SevenNet-l3i5+D3(BJ) (machine-learned potential) predicts that LiBPbO₄ (space group I4̄) (remark: without LO-TO splitting) has a highest Γ-point phonon frequency of 875 1/cm. SevenNet-l3i5 (machine-learned potential) gives Si₂GeO₆ (space group C222) (+2.25% (001) biaxial strain) an average volume per atom of 15 A^3/atom. DFT (r2SCAN) gives Sn₂HfTiO₆ (tin hafnium titanium oxide) (space group I4mm) (remark: doubtful) a CBM effective mass of 1.68 m_0. DFT-PBE gives ordered TiSi₀.₇₅Ge₀.₂₅ (space group P2/m) (remark: doubtful: it includes the strain energy of another functional's geometry) a formation energy from the elements of -0.5 eV per atom. DFT-PBE predicts that Zr2InS3 (space group P-3m1) (-0.8% biaxial strain in the (10-10) plane) has a unit cell dimension c of 11.24 Å, a density ρ of 4.991 g/cm^3, a nearest-neighbor distance averaged over all atoms of 2.713 Å, a shortest In–neighbor distance in the first coordination shell of 3.384 Å, a longest In bond length in the first coordination shell of 3.679 Å and a strain perpendicular to the (101̄0) plane of 0.468 %. DFT-PBEsol gives Bi₂RuFeO₆ (bismuth ruthenium iron oxide) (space group R3) a net spin moment of 0.4 μB/atom. DFT-PBE gives Hf2ZrSnO8 (space group I-42m) a CBM effective mass of 0.84 m_0. GFN1-xTB (tight binding) predicts that ordered Ge₀.₂Si₀.₈C (space group R3m) has a calculated direct band gap of 3.192 eV. DFT-PBEsol predicts that TaZrCN (space group R3m) has a density ρ of 10.83 g/cm^3, a nearest-neighbor distance averaged over all atoms of 2.221 Å, a lattice parameter a of 3.180 Å, a unit cell dimension c of 15.67 Å and an average distance from the Zr site to its 6 nearest neighbors of 2.295 Å. revPBE gives Na₂LiBiO₄ (sodium lithium bismuth oxide) (space group P6̄m2) a lowest Γ-point phonon frequency excluding acoustic modes (imaginary reported as negative) of -89.95 1/cm. PBE+D3 gives MgI2 (space group R-3m) an average volume per atom of 35 A^3/atom. Experiment gives MgI2 (P-3m1) a volume of 34.18 Å³/atom (150 K, diffraction). PET-MAD-S 1.6 (machine-learned potential) gives Lu₃InN₄ (lutetium indium nitride) (space group C2/c) a formation energy from the elements of -1.6 eV per atom. DFT-PBEsol predicts that hexagonal iron selenide has a lowest Γ-point phonon frequency excluding acoustic modes (imaginary reported as negative) of 120.5 1/cm. DFT-PBE predicts that Pb₃ZrTi₂O₉ (lead zirconium titanium oxide) (space group P4mm) (remark: doubtful: it includes the strain energy of another functional's geometry) has a formation energy from the elements of -2.3 eV per atom. DFT-PBE gives Cr₂Co₂₁B₆ (chromium cobalt boride) (space group Fm3̄m) a lattice parameter a of 10.37 Å. Experiment gives it a = 10.471 Å (Cr23C6 type (tau)). DFT-PBEsol predicts that Bi₂O₂Se (bismuth oxyselenide) (space group I4/mmm) has a lowest Γ-point phonon frequency excluding acoustic modes (imaginary reported as negative) of 55.54 1/cm. DFT-PBE gives ordered PdGe₀.₅Si₀.₅ (space group Pmn2₁) (-2% (010) biaxial strain) a density of states within about 0.2 eV of the Fermi energy of 0.225 states/eV per atom. DFT-PBE gives TiSi₂O₆ (space group C2) a shortest Si–neighbor distance in the first coordination shell of 1.632 Å and a longest Si bond length in the first coordination shell of 1.636 Å. MACE-MPA-0 (machine-learned potential) predicts that Ge₂BiSb₃Se₈ (space group C222) has a lowest Γ-point phonon frequency excluding acoustic modes (imaginary reported as negative) of -108.1 1/cm. DFT-PBE predicts that PtCu₂Ga₂ intermetallic (space group R3m) (with the lattice vectors of PtCu₂Al₂) has a calculated band-gap energy of 0.0 eV. PBE+D3(BJ) predicts that GaBNAs (space group P6̄m2) has a calculated band-gap energy of 0.0 eV. RPBE predicts that a sheet of WMoSe3Te (+1.5% uniaxial strain in its plane, at right angles to a shortest lattice vector, other dimensions held) has a hole conductivity effective mass (directional harmonic mean) of 0.542 m_0. HSE06@PBE predicts that Ga₂AlB₃N₆ (space group R3) (at p = 3 GPa) has a calculated band-gap energy of 2.9 eV. DFT (r2SCAN) predicts that WZ indium phosphide (+2% strain along the [0001] axis, no transverse cell relaxation) (remark: without LO-TO splitting) has a highest Γ-point phonon frequency of 319 1/cm. Measurements on unstrained InP (zinc blende (B3), F-43m) find a highest zone-centre phonon of 306.9 cm⁻¹ (confocal micro-Raman).